Simulation summary

PBEsol run on sodium monosulfide (Na2S) [Fm-3m] finished: calculated bandgap energy = 2.61 eV
PBEsol run on Ni2GaSb [Pmn21] finished: calculated bandgap energy = 0.00 eV
HSE06@PBE run on AlGaInN3(11-20) slab [P3m1], 4.9 Å thick layer finished: calculated bandgap energy = 1.68 eV
PBE0@PBE run on BNbO4 [I41/amd] finished: calculated bandgap energy = 5.56 eV
rSCAN run on HfSiO4 [I41/amd] finished: calculated bandgap energy = 5.61 eV; vs experimental value: HfSiO4 (amorphous): band gap = 6.0 eV
HSE06@PBE run on YAlO3 [Pnma] finished: calculated bandgap energy = 7.71 eV
HSE06@PBE run on Nb2CO2Se(100) slab [P21], 16.3 Å thick layer finished: calculated bandgap energy = 1.31 eV
HSE06 run on MoWSe2Te2 [Pm] finished: calculated bandgap energy = 1.28 eV
B3LYP run on AlBiSc2O6 [R-3] finished: calculated bandgap energy = 4.43 eV
r2SCAN run on FeB-type hafnium monosilicide(100) slab, 13.6 Å thick layer finished: calculated bandgap energy = 0.00 eV
HSE06 run on B1 lead monosulfide(110) slab, 12.5 Å thick layer finished: calculated bandgap energy = 1.60 eV; vs experimental value: bulk PbS (Fm-3m): band gap = 0.42 eV (300 K)
PBE0@PBE run on tin(II) oxide (SnO) [Pmn21], 2D sheet, 2-layer-thick film finished: calculated bandgap energy = 3.49 eV; vs experimental value: SnO (P4/nmm): optical gap = 4.2 eV (nanostructure, 1 layer, electron energy-loss onset)
r2SCAN+rVV10 run on AuH4CoO4 [P-1], 2D sheet, 2-layer-thick film (remark: doubtful: the cells may differ in a second way, such as a distortion that only some of them made, so their differences needn't come from the stated change) finished: calculated bandgap energy = 0.60 eV
PBEsol run on In2BPSb2(11-20) slab [P3m1], 8.4 Å thick layer finished: calculated bandgap energy = 0.29 eV
PBEsol run on α-ThSi2-type strontium disilicide(110) slab, 14.0 Å thick layer finished: calculated bandgap energy = 0.00 eV; vs experimental value: bulk SrSi2 (P4332): band gap = 0.04 eV (polycrystal, electrical transport)
LDA run on Ga2PSb(11-20) slab [P3m1], 8.1 Å thick layer finished: calculated bandgap energy = 1.00 eV